Cd4SSeTe2 in Pm, +3% biaxial strain in the (001) plane
functional: GGA-PBEsol
lattice constant a: 7.416 Å
lattice parameter b: 4.532 Å
lattice constant c: 7.363 Å
mass per unit volume: 5.475 g/cm^3
average distance from each atom to its closest neighbor: 2.649 Å
shortest Te nearest-neighbour distance: 2.779 Å

Sc3AlN4 in Cmmm
functional: GGA-PBE
remark: doubtful: it includes the strain energy of another functional's geometry
energy relative to the ordered I4/mmm structure: -18.14 meV/atom

cubic boron antimonide
functional: WC
average electron effective mass: 0.31 m0

YbMn2SbBi in P3m1, uniaxial strain ∥ [0001]: +1.6%
functional: MACE-MPA-0 (machine-learned potential)
strain energy: 0.819 meV/atom
stress along the uniaxial loading direction (positive for tension): 0.625 GPa

La2NiZnSb4 in P-4m2, at a pressure of 4 GPa
functional: GGA-PBEsol
DOS within ~0.2 eV of E_F: 0.317 states/eV per atom

Ga3Te2S in P3m1, P3m1-type order, 33% pairs of dissimilar atoms
functional: PET-MAD-S 1.6 (machine-learned potential)
volume per atom: 23 A^3/atom

Mg3PdCu8 in P-4m2
functional: EAM (force field)
volume per atom: 15 A^3/atom

Zr3CN2 in P-3m1, biaxially strained by +2% in the (0001) plane, cell otherwise fixed
functional: GGA-PBE
DOS within ~0.2 eV of E_F: 0.308 states/eV per atom

CuC2N2Te2 in C2/m
functional: PBE+D3(BJ)
d_avg (Te site to first-shell neighbours): 2.029 Å

MgInAlO4 in R3m, -1% uniaxial strain along [1-100]
functional: SevenNet-0 (machine-learned potential)
volume per atom: 12 A^3/atom

SrCl2 (strontium dichloride) in P42/mnm
functional: GLLB-SC
computed energy gap: 9.7 eV
observed: SrCl2 (Fm-3m): band gap 7.5 eV

epsilon-InSe in P-6m2, -1.5% biaxial strain in the (0001) plane
functional: HSE03
computed energy gap: 1.2 eV
observed: unstrained InSe (P-6m2): band gap 1.31 eV (4 K, near-band-edge photoluminescence peak)

Li2MgFeF7 in Ima2
functional: r²SCAN
net spin moment: 0.5 Bohr magnetons per atom

B2 ScCd
functional: optB86b-vdW
volume per atom: 22 A^3/atom

GaAl3N4 in Pm, (010)-plane biaxial strain: +2%
functional: GGA-PBEsol
static dielectric constant: 9

GaAl7P8 in Pm, uniaxial strain ∥ [010]: -2%
functional: HSE
computed min. direct gap: 2.733 eV